Benchmark for La3Te4 (I-43d)

Lattice constant a: calculated: DFT-HSE06 9.631 Å; DFT-PBE 9.69 Å; optB88-vdW 9.694 Å; RPBE 9.794 Å; r2SCAN0 9.686 Å; BEEF-vdW 9.762 Å; PBE0 9.653 Å; DFT-PBEsol 9.525 Å; rev-vdW-DF2 9.623 Å; optB86b-vdW 9.614 Å; B3LYP 9.852 Å; AM05 9.537 Å; DFT (LDA) 9.45 Å; DFT-r2SCAN 9.716 Å | measured: 9.621 Å (Th3P4 type); 9.628 Å (diffraction); 9.634 Å (Th3P4 type); 9.619 Å (diffraction)